DFT results

Task: estimate the hybrid DFT (HSE06) result for Heusler Co2MnSn.
Answer: local spin moment on Co 1.77 Bohr magnetons and local spin moment on Mn 4.04 Bohr magnetons
Experimentally, it has an ordered moment of 0.75 μB (L2_1, for Co) and an ordered moment of 3.6 μB (L2_1, for Mn).

Q: What does DFT-PBEsol give for BaCoF4 (Cmc21)?
A: The local spin moment on Co is 2.46 Bohr magnetons.
In experiments on it, the ordered moment is 3.4 μB (for Co, 4.7 K).

Q: What does DFT (r2SCAN) give for CoFe2O4 (Imma)?
A: The local spin moment on Co is 2.51 Bohr magnetons and the local spin moment on Fe is 3.81 Bohr magnetons.

Q: What does DFT-PBE give for cobalt(II) titanate (R-3)?
A: The local spin moment on Co is 2.43 Bohr magnetons.
In the lab, it shows an ordered moment of 3.08 μB (for Co, at 1.5 K, by neutron diffraction, on a powder).

Q: What does hybrid DFT (HSE06) give for perovskite KCoF3 (Pm-3m)?
A: The local spin moment on Co is 2.65 Bohr magnetons.
In experiments on it, the ordered moment is 3.3 μB (perovskite, for Co).

Task: estimate the r2SCAN with its own U and V result for CdI2-type cobalt bromide (r2SCAN+U+rVV10 relaxed structure).
Answer: local spin moment on Co 2.75 Bohr magnetons
In experiments on it, the ordered moment is 2.8 μB (for Co, neutron diffraction).

Task: estimate the optB88-vdW result for Co3O4 (Fd-3m).
Answer: local spin moment on Co 2.12 Bohr magnetons
When it is measured, the ordered moment is 3.26 μB (spinel, for Co, 4.2 K, Co2+ on tetrahedral A sites).

Task: estimate the DFT-PBE result for RbCoF3 (Pm-3m).
Answer: local spin moment on Co 2.51 Bohr magnetons
In experiments on RbCoF3 (phase not stated), the ordered moment is 3 μB (for Co, 4.2 K).

Task: estimate the optB86b-vdW result for B2 cobalt aluminide.
Answer: local spin moment on Co 0.00 Bohr magnetons

Task: estimate the DFT (LDA) result for cobalt monoboride (Pnma).
Answer: local spin moment on Co 0.00 Bohr magnetons

Task: estimate the r2SCAN0 result for CoPS3 (C2/m).
Answer: local spin moment on Co 2.67 Bohr magnetons
Measurements on it find an ordered moment of 3.36 μB (for Co, at 4 K, by neutron diffraction, on a single crystal).

Q: What does revPBE+D3 give for stannite-type copper cobalt tin sulfide (remark: D3 may have made this false)?
A: The local spin moment on Co is 1.88 Bohr magnetons.

Task: estimate the BEEF-vdW result for L12 CoPt3.
Answer: local spin moment on Co 2.10 Bohr magnetons and local spin moment on Pt 0.39 Bohr magnetons
When CoPt3 (Pm-3m) is measured, the ordered moment is 1.64 μB (Cu3Au type, for Co, atomically ordered) and the ordered moment is 0.26 μB (L1_2 ordered, for Pt, bulk, chemically ordered, polarized neutron scattering).

Task: estimate the PBE+D3 result for spinel tricobalt tetrasulfide (remark: D3 may have made this false).
Answer: local spin moment on Co 0.00 Bohr magnetons

Q: What does optB88-vdW give for Heusler Co2TiAl?
A: The local spin moment on Co is 0.60 Bohr magnetons.
As measured, it has an ordered moment of 0.35 μB (for Co).

Q: What does DFT-PBE give for Co2MnGe (Fm-3m)?
A: The local spin moment on Co is 1.03 Bohr magnetons and the local spin moment on Mn is 2.98 Bohr magnetons.
In experiments on it, the ordered moment is 0.93 μB (for Co, XMCD) and the ordered moment is 3.6 μB (L21, for Mn).

Q: What does r2SCAN+U give for double perovskite Ba2CoWO6?
A: The local spin moment on Co is 2.65 Bohr magnetons.
As measured, it has an ordered moment of 2 μB (for Co, at 2 K, by neutron diffraction, on a powder).

Task: estimate the DFT (r2SCAN) result for YCo3B2 (P6/mmm).
Answer: local spin moment on Co 0.63 Bohr magnetons

Q: What does revTPSS give for cubic cobalt diselenide (Pa-3)?
A: The local spin moment on Co is 0.87 Bohr magnetons.

Task: estimate the rVV10 result for full-Heusler Co2FeSi.
Answer: local spin moment on Co 1.35 Bohr magnetons and local spin moment on Fe 2.72 Bohr magnetons
Experimentally, it has an ordered moment of 1.2 μB (L2_1 full Heusler, for Co, 300 K, XMCD at L2) and an ordered moment of 2.6 μB (L2_1 full Heusler, for Fe, 300 K, XMCD at L2).

Task: estimate the rev-vdW-DF2 result for hcp Co (P63/mmc).
Answer: local spin moment on Co 1.64 Bohr magnetons
When Co (P63/mmc) is measured, the ordered moment is 1.71 μB (powder, for Co).

Q: What does vdW-DF-cx give for trirutile cobalt antimonate?
A: The local spin moment on Co is 2.47 Bohr magnetons.
As measured, CoSb2O6 (P42/mnm) has an ordered moment of 3.3 μB (for Co, give or take 0.2, extrapolated to 0 K, by neutron diffraction).

Task: estimate the DFT (LDA) result for CoGa3 (P4_2/mnm).
Answer: local spin moment on Co 0.00 Bohr magnetons

Task: estimate the r2SCAN+D4 result for Co2B (I4/mcm).
Answer: local spin moment on Co 1.42 Bohr magnetons
Measurements on it find an ordered moment of 0.76 μB (tetragonal I4/mcm, for Co, magnetization).

Q: What does AM05 give for Co3Sn2S2 (R-3m)?
A: The local spin moment on Co is 0.31 Bohr magnetons.
In experiments on it, the ordered moment is 0.3 μB (rhombohedral shandite, for Co, earlier transport measurements as cited).

Q: What does DFT-PBEsol give for orthorhombic cobalt monophosphide?
A: The local spin moment on Co is 0.00 Bohr magnetons.

Task: estimate the PBE+D3 result for Co2TiSi (Fm-3m).
Answer: local spin moment on Co 1.00 Bohr magnetons and local spin moment on Ti 0.02 Bohr magnetons

Q: What does DFT-PBE give for cattierite (cobalt disulfide)?
A: The local spin moment on Co is 0.90 Bohr magnetons.
In experiments on CoS2 (Pa-3), the ordered moment is 0.9 μB (pyrite type, for Co, neutron diffraction and NMR).

Task: estimate the HSE06+D3 result for Na7Co2O6 (C2/c).
Answer: local spin moment on Co 2.76 Bohr magnetons and local spin moment on O 0.31 Bohr magnetons

Task: estimate the PBE+D3 result for full-Heusler Co2TiGa.
Answer: local spin moment on Co 0.60 Bohr magnetons

Q: What does BLYP give for rutile-type cobalt fluoride?
A: The local spin moment on Co is 2.53 Bohr magnetons.
In experiments on it, the ordered moment is 2.57 μB (rutile, powder, for Co, neutron diffraction).

Task: estimate the vdW-DF2 result for LaCoGe3 (I4mm).
Answer: local spin moment on Co 0.00 Bohr magnetons